{"compound": "Ba4PbAt4", "space_group": "C2/m", "system": "(110) surface, 9.6 Å film", "method": "hybrid DFT (HSE06)", "calculated band-gap energy [eV]": 0.8}
{"compound": "SnSr₂", "system": "film, in (001) orientation,, ~10 Å thick, outermost Sr replaced by Eu", "method": "DFT-PBEsol", "largest local magnetic moment (spin contribution) [Bohr magnetons]": 6.939}
{"compound": "hexagonal InKO₂(112̄0)", "space_group": "P6₃/mmc", "system": "slab thickness = 5.0 Å", "method": "DFT-PBEsol", "surface energy σ [J/m^2]": 0.9}
{"compound": "tetragonal SeTeZn₂", "space_group": "I4̄2d", "method": "hybrid DFT (HSE06)", "calculated lowest direct bandgap [eV]": 2.131, "measured": "ZnSe0.5Te0.5 (alloy, F-43m): band gap 2.3 eV"}
{"compound": "rhombohedral InMg₅(101̄0)", "space_group": "R32", "system": "slab thickness = 7.9 Å", "method": "hybrid DFT (HSE06)", "calculated band-gap energy [eV]": 0.0}
{"compound": "trigonal Al₃Co₂Ni", "space_group": "P3m1", "method": "DFT (r2SCAN)", "remark": "doubtful", "lowest zone-center optical phonon frequency (negative if imaginary) [cm⁻¹]": 80.69}
{"compound": "tetragonal As₂BaSc₂(100)", "space_group": "I4/mmm", "system": "slab thickness = 8.8 Å", "method": "vdW-DF3-opt1", "electron work function [eV]": 3.6}
{"compound": "tetragonal CdF₆K₂Na(100)", "space_group": "I4/m", "system": "slab thickness = 12.0 Å", "method": "DFT (r2SCAN)", "surface energy σ [J/m^2]": 0.4}
{"compound": "tetragonal Ag₄In", "space_group": "I4/m", "method": "DFT-PBEsol", "density of states N(E) averaged over approximately E_F ± 0.4 eV [states/eV per atom]": 0.278, "shear modulus (VRH average) [GPa]": 24.89, "aggregate Young's modulus Y (VRH) [GPa]": 69.29, "elastic modulus C11 [GPa]": 132.2, "elastic modulus C12 [GPa]": 86.82, "elastic modulus C13 [GPa]": 100.5}
{"compound": "trigonal Al₃CuPd₂(112̄0)", "space_group": "P3̄m1", "system": "slab thickness = 6.4 Å", "method": "DFT-PBEsol", "electron work function [eV]": 4.8}
{"compound": "monoclinic Ta₄Ti₄W₃(110)", "space_group": "C2/m", "system": "slab thickness = 8.9 Å", "method": "EAM (force field)", "surface energy σ [J/m^2]": 2.1}
{"compound": "tetragonal Ni₅PdSe₈", "space_group": "I4̄m2", "system": "neutral Pd antisite on the Se site (next to 4 Ni), 28-atom supercell, referenced to the pure elements", "method": "optPBE-vdW", "remark": "doubtful: it includes the strain energy of another functional's geometry", "ΔE_f [eV]": 1.4}
{"compound": "monoclinic AsGa₃In₃P₅", "space_group": "Pm", "system": "neutral As antisite on the Ga site (site 2 of 3), cell size N_atoms = 24", "method": "v2-sregTM", "M_tot per cell [Bohr magnetons]": 0.007, "largest local magnetic moment (spin contribution) [Bohr magnetons]": 0.001}
{"compound": "alpha-PbO2-type germania", "method": "DFT (r2SCAN)", "volume [Å³/atom]": 9, "measured": "GeO2 (P42/mnm): volume 9.23 Å³/atom (diffraction)"}
{"compound": "orthorhombic As₂NiPdY₂", "space_group": "Pmc2₁", "method": "DFT (r2SCAN)", "density of states N(E) averaged over approximately E_F ± 0.4 eV [states/eV per atom]": 0.362}
{"compound": "rhombohedral C₂N₂NbZr₃(112̄0)", "space_group": "R3̄m", "system": "slab thickness = 4.8 Å", "method": "hybrid DFT (HSE06)", "electron work function [eV]": 3.0}
{"compound": "LaSc2Ni", "space_group": "P4/mmm", "system": "Co substituting for Ni, 1 in 8", "method": "MS-PBEl", "density of states N(E) averaged over approximately E_F ± 0.4 eV [states/eV per atom]": 1.069}
{"compound": "tetragonal AsClNbO₅Rb(100)", "space_group": "P4/nmm", "system": "slab thickness = 10.0 Å", "method": "hybrid DFT (HSE06)", "EA [eV]": 3.5}
{"compound": "monoclinic AuBiSe₃Sr(010)", "space_group": "P2₁/m", "system": "slab thickness = 12.2 Å", "method": "DFT-PBEsol", "EA [eV]": 4.2}
{"compound": "tetragonal Mo₄Nb", "space_group": "I4/m", "system": "Zr on the Nb site, substitution level 1/5", "method": "DFT-PBEsol", "density of states N(E) averaged over approximately E_F ± 0.4 eV [states/eV per atom]": 0.554}
{"compound": "tetragonal cadmium diarsenide (CdAs₂)", "space_group": "I4₁22", "system": "Ru on the Cd site, substitution level 1/8", "method": "DFT (LDA)", "remark": "doubtful: it includes the strain energy of another functional's geometry", "substitution energy [eV]": 2.4}
{"compound": "BaNbP2O8", "space_group": "C2/m", "system": "S substituting for O (site 2 of 3), 1 in 24", "method": "DFT (r2SCAN)", "substitution energy [eV]": 2.9}
{"compound": "Ca4YIn5", "space_group": "P4/mmm", "method": "SevenNet-l3i5 (machine-learned potential)", "elastic modulus C44 [GPa]": 20.49, "isotropic Poisson ratio (VRH)": 0.357}
{"compound": "HfSn4S6Se4", "space_group": "P3m1", "system": "neutral S vacancy (site 3 of 6), 45-atom cell", "method": "HSE06+D3(BJ)", "calculated widest gap in the density of states around E_F [eV]": 1.052, "calculated energy separation between the highest filled and lowest empty states [eV]": 1.052}